Pt2AuAg (P2/m, #10)
functional: SCAN
average DOS within approximately ±0.2 eV of the Fermi level: 0.466 states/eV per atom

WNbS3Se, sheet, +1.5% uniaxial strain in its plane, at right angles to a shortest lattice vector, other dimensions held
functional: GGA-PBE
average DOS within approximately ±0.2 eV of the Fermi level: 0.504 states/eV per atom
ΔE vs. the undeformed cell: 2.230 meV/atom
uniaxial membrane stress (negative in compression): 1.692 N/m

Rb2VNbO6 (Fm-3m)
functional: DFT-LDA
remark: doubtful
m_e*: 0.35 m₀

Pb2HfTiO6 (P4mm), started as P4mm
functional: HSE
calculated band-gap energy: 3.8 eV

tetragonal barium titanate
functional: GGA-PBEsol
calculated minimum vertical band gap: 2.200 eV
experiment: smallest direct gap = 3.05 eV (298 K, optical absorption)

WReS2Te2 (P3m1, #156)
functional: rev-vdW-DF2
atomic volume: 21 Å³ per atom

α-tin
functional: RPBE
average DOS within approximately ±0.2 eV of the Fermi level: 0.039 states/eV per atom

ZrTaGe2 (Pmm2)
functional: GGA-PBEsol
average DOS within approximately ±0.2 eV of the Fermi level: 0.473 states/eV per atom
average electron speed at the Fermi level: 5.643 10⁵ m/s

zinc-blende GaAs (F-43m), +3% biaxial strain in the (001) plane
functional: optB88-vdW
ΔE vs. the undeformed cell: 12.23 meV/atom
average in-plane stress (tensile positive): 2.754 GPa

CdGa2O4 (cadmium gallate) (Cc, #9)
functional: GGA-PBEsol
volumetric mass density: 5.646 g/cm³
average nearest-neighbor distance ⟨d_NN⟩: 1.892 Å
a-axis length: 5.277 Å
b-axis length: 8.455 Å
c-axis length: 8.328 Å
lattice parameter β (conventional cell): 90.18 degrees
experiment: CdGa2O4 (spinel, Fd-3m): density = 6.62 g/cm³ (X-ray density)

FeNi3B2 (Fmm2, #42), under biaxial strain of +1.5% in the (100) plane
functional: GGA-PBE
net magnetic moment μ: 0.4 μB/atom

WMoO4 (Cm), at 1 GPa
functional: PBE+D3(BJ)
harmonic mean of the directional hole effective masses: 0.454 m₀

HgZnS2 (P3m1, #156), -3.6% biaxial strain parallel to (0001), zero out-of-plane strain
functional: PET-OMat-S+D3(BJ) (machine-learned potential)
ΔE vs. the undeformed cell: 26.88 meV/atom
average in-plane stress (tensile positive): -5.711 GPa

KTeSeO6 (Imma, #74)
functional: GGA-PBE
atomic volume: 14 Å³ per atom

spinel CuTi2S4 (Fd-3m), at 1.5 GPa
functional: HSE
calculated band-gap energy: 0.0 eV
experiment: CuTi2S4 (Fd-3m) at ambient pressure: band gap = 0 eV (a metal, no gap)

α-quartz-type carbon dioxide
functional: PW91
atomic volume: 7 Å³ per atom
experiment: CO2 (Pa-3): volume = 14.82 Å³/atom (150 K, diffraction)

K2YTe2F (Cmmm, #65)
functional: GGA-PBEsol
atomic volume: 30 Å³ per atom

Pb3ZrTi2O9 (Pm, #6), ε_[010] = -1.5%, uniaxial
functional: GGA-PBE
remark: doubtful
m_e*: 0.97 m₀

Ni2GeTi (Pmmn)
functional: MACE-MPA-0 (machine-learned potential)
G_Hill: 36.32 GPa
E_VRH: 101.4 GPa

Ag2SnCSiO7 (P21/m, #11)
functional: r²SCAN
m_e*: 0.44 m₀

zinc-blende AlP (F-43m)
functional: PET-OMat-S+D3(BJ) (machine-learned potential)
atomic volume: 20 Å³ per atom

FeNiB (Ima2, #46), at 16 GPa
functional: GGA-PBE
average DOS within approximately ±0.2 eV of the Fermi level: 0.759 states/eV per atom
electron spin polarization in an energy window around E_F: -30.86 %
highest spin moment of any atom: 1.694 μ_B

HfTaV4N6 (P3m1)
functional: GGA-PBE
average DOS within approximately ±0.4 eV of the Fermi level: 0.724 states/eV per atom

InGaAlN3 (Cm, #8), +3% uniaxial deformation along [100], cell otherwise fixed
functional: GGA-PBE
average nearest-neighbor distance ⟨d_NN⟩: 1.988 Å
minimum distance from Ga to its nearest neighbors: 1.979 Å
longest center-to-vertex distance in the Ga coordination polyhedron: 2.059 Å

Pt2SSe3 (P-1, #2)
functional: optB88-vdW
remark: doubtful: it relaxed to a cell whose proportions differ from the given one's by over 8%
average DOS within approximately ±0.4 eV of the Fermi level: 0.177 states/eV per atom
energy difference ΔE with respect to the Pm ordered configuration: -0.621 meV/atom

RbNaO8Cl2 (R3m, #160)
functional: PBE+D3(BJ)
m_e*: 0.64 m₀

Fe5Co4Ni (Cmmm, #65)
functional: PET-OMat-S (machine-learned potential)
frequency of the lowest Γ-point optical mode (negative values denote imaginary frequencies): 36.75 cm^-1

Ru3NiSi8 (R-3m, #166)
functional: GGA-PBE
average DOS within approximately ±0.4 eV of the Fermi level: 0.427 states/eV per atom

Li2TaNbO6 (R3, #146), ε_[11-20] = -3%, uniaxial
functional: GGA-PBEsol
average Poisson strain: 0.705 %

TiFeO3 (R3c, #161), ε_[0001] = +1.6%, uniaxial
functional: PET-OMat-S (machine-learned potential)
atomic volume: 11 Å³ per atom
experiment: unstrained TiFeO3 (R-3): volume = 10.53 Å³/atom (diffraction)

L10-ordered PtFe, under biaxial strain of -1.5% in the (110) plane
functional: GGA-PBEsol
remark: not the ground state
atomic volume: 13 Å³ per atom
experiment: unstrained PtFe (P4/mmm): volume = 13.70 Å³/atom (diffraction)

LaLuTi2O6 (I-42m, #121)
functional: r²SCAN
formation enthalpy: -3.4 eV atom⁻¹